monoclinic Bi<sub>3</sub>S<sub>3</sub>Sb [P2<sub>1</sub>/m, #11] was studied in PBEsol, where its calculated smallest direct gap equals 0.632 eV.
tetragonal B<sub>2</sub>PbTe<sub>4</sub> [I422, #97] was studied in r2SCAN, where its calculated smallest direct gap equals 1.361 eV.
Within PBEsol+D3(BJ), monoclinic Bi<sub>2</sub>O<sub>4</sub>Zn [C2/m, #12] is found to have a calculated smallest direct gap of 2.033 eV.
monoclinic MgO<sub>8</sub>P<sub>2</sub>Sn [C2/m, #12] (biaxial ε<sub>∥</sub> = -1%, (010) plane) was studied in r2SCAN, where its calculated smallest direct gap equals 3.854 eV.
Within evGW0@r²SCAN, NaGeP [P63mc] is found to have a calculated smallest direct gap of 2.287 eV.
Within HSE06, monoclinic AuBiTe [C2/c, #15] is found to have a calculated smallest direct gap of 0.827 eV.
tetragonal BiFS [P4/nmm, #129] was studied in B3PW91, where its calculated smallest direct gap equals 2.821 eV.
Within B1WC, orthorhombic carbon subsulfide [Cmce, #64] is found to have a calculated smallest direct gap of 2.777 eV.
orthorhombic perovskite yttrium scandate was studied in evGW0@r²SCAN, where its calculated smallest direct gap equals 7.241 eV and its median optical excitation energy equals 11.27 eV.
orthorhombic magnesium aluminum oxide [Cmcm, #63] was studied in r2SCAN, where its calculated smallest direct gap equals 6.191 eV.
Within r²SCANh, Sb2O3 [P21/m] is found to have a calculated smallest direct gap of 3.944 eV. In the lab, Sb2O3 (Pccn) shows an optical gap of 3.32 eV (taking the transition as direct, at an unstated temperature, by diffuse reflectance, on a powder).
Within HSE06, chalcopyrite silver aluminum diselenide [I-42d, #122] (+1.6% uniaxial deformation along [110], cell otherwise fixed) is found to have a calculated smallest direct gap of 2.308 eV, a median optical excitation energy of 6.561 eV, a total energy per atom referenced to zero strain of 1.611 meV per atom and a uniaxial stress (tension positive) of 1.366 GPa. Experimentally, unstrained AgAlSe2 (I-42d) has a band gap of 2.5 eV.
rhombohedral diarsenic trioxide [R3m, #160] (-3% uniaxial deformation along [1-100], cell otherwise fixed) was studied in SCAN+rVV10, where its calculated smallest direct gap equals 3.653 eV. Experiment gives unstrained As2O3 (monoclinic, P21/c) a band gap of 4.0 eV.
Within SCAN0, orthorhombic Ag<sub>2</sub>GeO<sub>4</sub>Pb [I222, #23] is found to have a calculated smallest direct gap of 3.371 eV.
HP1-silicon disulfide was studied in MVS, where its calculated smallest direct gap equals 4.143 eV.
Ga3AlPAs3 [P3m1] was studied in GW (G0W0 from PBEsol), where its calculated smallest direct gap equals 1.605 eV.
Within GLLB-SC, monoclinic O<sub>8</sub>Pb<sub>2</sub>Zr<sub>3</sub> [C2/m, #12] is found to have a calculated smallest direct gap of 5.779 eV.
orpiment (As2S3) [P21/c] was studied in revM11, where its calculated smallest direct gap equals 8.079 eV. As measured, As2S3 (phase not stated) has a smallest direct gap of 2.9 eV (single crystal, 10 K, strong direct-transition edge, optical absorption).
Within SCAN, monoclinic HfK<sub>2</sub>Li<sub>2</sub>Te<sub>4</sub> [C2/m, #12] is found to have a calculated smallest direct gap of 0.670 eV.
monoclinic Ga<sub>4</sub>Nb<sub>3</sub>O<sub>16</sub>Ta [C2, #5] (-3.6% uniaxial deformation along [001], cell otherwise fixed) was studied in PBEsol, where its calculated smallest direct gap equals 3.303 eV.
rhombohedral CdPb<sub>3</sub>SnTe<sub>5</sub> [R3m, #160] (biaxially strained by +1.6% in the (0001) plane, cell otherwise fixed) was studied in HSE06, where its calculated smallest direct gap equals 1.027 eV.
triclinic Ag<sub>2</sub>GeS<sub>2</sub>Se<sub>2</sub>Sr [P1, #1] (biaxial ε<sub>∥</sub> = -2%, (010) plane) was studied in GW (G0W0 from HSE06), where its calculated smallest direct gap equals 1.411 eV.
Within r²SCAN+rVV10, α-La<sub>2</sub>O<sub>6</sub>W is found to have a calculated smallest direct gap of 3.204 eV.
monoclinic CsI<sub>2</sub>KO<sub>12</sub>Ti<sub>2</sub> [C2, #5] (biaxial ε<sub>∥</sub> = +2.4%, (001) plane) was studied in GW (G0W0 from PBE), where its calculated smallest direct gap equals 4.303 eV.
Within HSE06+D3, monoclinic C<sub>6</sub>H<sub>18</sub>BGaO [P2<sub>1</sub>/c, #14] (at 1 gigapascals) is found to have a calculated smallest direct gap of 7.033 eV and an orientationally averaged effective hole mass (harmonic average) of 3.628 mₑ.
Within r2SCAN, Cs2TiF2Br4 [C2/m] is found to have a calculated smallest direct gap of 1.901 eV.
Within LDA, monoclinic H<sub>2</sub>ILi [P2<sub>1</sub>/m, #11] (biaxial ε<sub>∥</sub> = +1.5%, (001) plane) is found to have a calculated smallest direct gap of 4.559 eV.
Within DD-r²SCANH, orthorhombic Ag<sub>2</sub>BiCl<sub>4</sub>S<sub>2</sub>Sb [Amm2, #38] is found to have a calculated smallest direct gap of 1.910 eV and a median optical excitation energy of 5.946 eV.
wurtzite AlAs [P63mc] (+2% uniaxial strain along [0001]) was studied in PBE0@PBE, where its calculated smallest direct gap equals 3.178 eV. Experiment gives unstrained AlAs (zinc blende, F-43m) a smallest direct gap of 2.9 eV (photoresponse of surface barrier contact).
Within PBEsol, orthorhombic Al<sub>3</sub>In<sub>2</sub>N<sub>5</sub> [Immm, #71] is found to have a calculated smallest direct gap of 2.114 eV.
Within PBEsol, MgZn3Se4 [P-43m] (on the lattice of MgZn3Po4) is found to have a calculated smallest direct gap of 0.387 eV.
Within HSE06@PBE, trigonal HgMgS<sub>3</sub>Zn [P3m1, #156] is found to have a calculated smallest direct gap of 1.931 eV.